Simulation summary

PBE+U predicts that MnCoVO₄ (C2/m, #12) has a lattice constant a of 9.057 Å, a lattice constant b of 5.894 Å, a lattice constant c of 6.425 Å and a β of the conventional cell of 90.10 °. PBE predicts that ordered In₀.₅Ga₀.₅Te (I222, #23) has a lattice constant a of 7.006 Å, a lattice constant b of 8.395 Å, a lattice constant c of 8.490 Å, a density of 5.849 g/cm³ and a mean distance to the nearest neighbour of 2.911 Å. PBE predicts that VMnP (P4/nmm, #129) ((110) plane strained biaxially by +1%) has a lattice constant a of 3.471 Å, a lattice constant c of 6.123 Å, a density of 6.160 g/cm³, a mean distance to the nearest neighbour of 2.380 Å, a shortest distance from V to its first shell of neighbours of 2.424 Å and a longest distance from V to its first shell of neighbours of 2.727 Å. PBE predicts that Dion–Jacobson layered perovskite CsLaNb₂O₇ has a lattice constant a of 3.926 Å, a lattice constant c of 11.49 Å, a density of 5.339 g/cm³, a mean distance to the nearest neighbour of 2.126 Å, a shortest distance from O to its first shell of neighbours of 1.786 Å and a longest distance from O to its first shell of neighbours of 2.270 Å. In experiments on CsLaNb2O7 (P4/mmm), a = 3.908, c = 11.16 Å (296 K, diffraction). PBEsol predicts that LaScO3 (P3m1) has a lattice constant a of 3.680 Å, a lattice constant c of 5.787 Å, a density of 5.674 g/cm³ and a mean distance to the nearest neighbour of 2.177 Å. Experimentally, LaScO3 (perovskite, Pnma) has a density of 5.786 g/cm³ (from unit-cell volume). rev-vdW-DF2 gives MgSnSSe (P6̄m2, #187) (pressure: 6 GPa) a lattice constant a of 3.891 Å, a lattice constant c of 15.72 Å, a density of 4.094 g/cm³, a mean distance to the nearest neighbour of 2.486 Å, a shortest distance from Mg to its first shell of neighbours of 2.287 Å and a longest distance from Mg to its first shell of neighbours of 2.287 Å. PBE predicts that Ni3Cu3Sn2 (R-3m) (at 7.5 GPa) has a lattice constant a of 4.184 Å, a lattice constant c of 20.73 Å, a density of 9.574 g/cm³, a mean distance to the nearest neighbour of 2.552 Å, a shortest distance from Sn to its first shell of neighbours of 2.547 Å and a longest distance from Sn to its first shell of neighbours of 2.999 Å. PBE+U gives Ni₆WO₁₂ (R3̄, #148) a lattice constant a of 9.124 Å and a lattice constant c of 8.120 Å. PBE+U gives Sr₃CdMn₄O₈ (Pmmm, #47) a lattice constant a of 3.433 Å, a lattice constant b of 4.094 Å and a lattice constant c of 16.27 Å. LDA gives Ba₂ScTaO₆ (P4/mmm, #123) a lattice constant a of 4.063 Å, a lattice constant c of 8.230 Å, a density of 7.291 g/cm³ and a mean distance to the nearest neighbour of 2.153 Å. r²SCAN predicts that ordered Si₀.₇₅Ge₀.₂₅O₂ (P1, #1) has a lattice constant a of 4.949 Å, a lattice constant b of 7.079 Å, a lattice constant c of 7.194 Å, a density of 2.252 g/cm³ and a mean distance to the nearest neighbour of 1.625 Å. r²SCAN predicts that a freestanding sheet of PdNb₂S₆ has a lattice constant a of 3.288 Å, a lattice constant b of 18.24 Å, a mean distance to the nearest neighbour of 2.403 Å and a height between the outermost atoms of 3.630 Å. PBEsol gives ordered Mg₀.₅Zn₀.₅Se (R3m, #160) a lattice constant a of 4.082 Å, a lattice constant c of 20.13 Å, a density of 4.247 g/cm³, a mean distance to the nearest neighbour of 2.472 Å, a shortest distance from Se to its first shell of neighbours of 2.438 Å and a longest distance from Se to its first shell of neighbours of 2.578 Å. rev-vdW-DF2 gives Ge₂SbAlSe₅ (P3m1, #156) ((0001) plane strained biaxially by +1.6%) a lattice constant a of 3.972 Å, a lattice constant c of 15.66 Å, a density of 5.347 g/cm³, a mean distance to the nearest neighbour of 2.730 Å, a shortest distance from Ge to its first shell of neighbours of 2.763 Å and a longest distance from Ge to its first shell of neighbours of 2.874 Å. PBEsol predicts that BaSnN₂C₂S₂Cl₂ (Pm, #6) ((001) plane strained biaxially by -0.8%) has a lattice constant a of 5.732 Å, a lattice constant b of 4.307 Å, a lattice constant c of 8.751 Å, a density of 3.463 g/cm³, a mean distance to the nearest neighbour of 1.897 Å and a shortest distance from Sn to its first shell of neighbours of 2.568 Å. PBEsol predicts that rutile-type ZrO₂ (P4₂/mnm, #136) ((001) plane strained biaxially by -2.25%) has a lattice constant a of 4.744 Å, a lattice constant c of 3.295 Å, a density of 5.518 g/cm³, a mean distance to the nearest neighbour of 2.058 Å, a shortest distance from Zr to its first shell of neighbours of 2.058 Å and a longest distance from Zr to its first shell of neighbours of 2.097 Å. As measured, unstrained ZrO2 (monoclinic, P21/c) has a density of 5.89 g/cm³ (298 K). PBEsol predicts that InBNP (R3m, #160) has a lattice constant a of 3.358 Å, a lattice constant c of 16.87 Å, a density of 5.159 g/cm³ and a mean distance to the nearest neighbour of 1.809 Å. PBEsol gives Cs₄Au₆S₅ (P31m, #157) (-1.5% [112̄0] uniaxial strain) a lattice constant a of 10.22 Å, a lattice constant c of 5.357 Å, a density of 6.489 g/cm³, a mean distance to the nearest neighbour of 2.618 Å, a shortest distance from Cs to its first shell of neighbours of 3.471 Å and a longest distance from Cs to its first shell of neighbours of 4.437 Å. When unstrained Cs4Au6S5 (P31m) is measured, a = 10.243 Å (single crystal, single-crystal X-ray diffraction). PBE+D3(BJ) predicts that VSn₂Se₆ (P3̄m1, #164) has a lattice constant a of 3.727 Å, a lattice constant c of 17.46 Å, a density of 6.027 g/cm³ and a mean distance to the nearest neighbour of 2.652 Å. PBE gives SrCu2O2 (I41/amd) a lattice constant a of 5.544 Å, a lattice constant c of 9.887 Å, a density of 5.392 g/cm³, a mean distance to the nearest neighbour of 1.985 Å, a shortest distance from Cu to its first shell of neighbours of 1.867 Å and a longest distance from Cu to its first shell of neighbours of 1.867 Å. When it is measured, a = 5.469, c = 9.826 Å (powder) and the density is 5.54 g/cm³ (single crystal, X-ray density, X-ray diffraction). PBE predicts that FePtNi₆ (P4/mmm, #123) (+1.5% [001] uniaxial strain) has a lattice constant a of 3.587 Å, a lattice constant c of 7.282 Å, a density of 10.69 g/cm³, a mean distance to the nearest neighbour of 2.510 Å, a shortest distance from Fe to its first shell of neighbours of 2.501 Å and a longest distance from Fe to its first shell of neighbours of 2.536 Å. r²SCAN predicts that Ta5NbV2C8 (P2/m) has a lattice constant a of 6.224 Å, a lattice constant b of 3.125 Å, a lattice constant c of 8.794 Å, a density of 11.61 g/cm³, a mean distance to the nearest neighbour of 2.185 Å and a β of the conventional cell of 90.05 °. PBE predicts that MnP-type WP (Pnma) (-0.5% uniaxial strain along [100]) has a lattice constant a of 5.725 Å, a lattice constant b of 3.272 Å, a lattice constant c of 6.264 Å, a density of 12.16 g/cm³, a mean distance to the nearest neighbour of 2.471 Å and a shortest distance from W to its first shell of neighbours of 2.471 Å. Measurements on WP (MnP-type orthorhombic, Pnma) find a = 5.722, b = 3.243, c = 6.211 Å (300 K, Pnma setting, powder X-ray diffraction, on the paper's own axes). Measurements on unstrained WP (MnP-type, Pnma) find a density of 12.3 g/cm³. PBEsol predicts that LiLaIn6 (P4/mmm) (remark: doubtful: the k-mesh, or the interpolation on it, may be too coarse) has a lattice constant a of 4.647 Å, a lattice constant c of 8.970 Å, a density of 7.155 g/cm³, a mean distance to the nearest neighbour of 3.158 Å and a shortest distance from La to its first shell of neighbours of 3.286 Å.